DFT results

With DFT (PBEsol), we obtain for Co2Ag2CuRh (C2/m) (remark: without LO-TO splitting) a highest optical phonon frequency at Γ of 262 cm^-1.
In the lab, HgSe (F-43m) at ambient pressure shows a highest zone-centre phonon of 132 cm⁻¹ (far-infrared reflectivity). With PET-MAD-S 1.6+D3(BJ) (machine-learned potential), we obtain for cinnabar-type HgSe (P3221) (at 1 GPa) (remark: without LO-TO splitting) a highest optical phonon frequency at Γ of 226 cm^-1.
With HSE06 hybrid DFT, we obtain for Mg₅BeSSe₅ (R3) (remark: without LO-TO splitting) a highest optical phonon frequency at Γ of 447 cm^-1.
Calculations on ZrHfCu (I4mm) with PET-OMat-S (machine-learned potential) (remark: without LO-TO splitting) yield a highest optical phonon frequency at Γ of 190 cm^-1.